MgLaCuAu (R3m, rhombohedral)
functional: N12
energy of formation: -0.39 eV per atom

barium zirconium oxide (BaZrO3) (R-3, rhombohedral)
functional: SCAN+rVV10
volume: 16.2 Å³ per atom
measured: BaZrO3 (Pm-3m): volume 14.73 Å³/atom (diffraction)

Ga3GeCN3 (Pm, monoclinic), lattice fixed to that of Ga3SiCN3
functional: hybrid DFT (HSE06)
calculated smallest direct gap: 3.539 eV

Pb2CdI6 (P-31m, trigonal), P = 6 GPa
functional: HISS+SOC
calculated smallest direct gap: 2.204 eV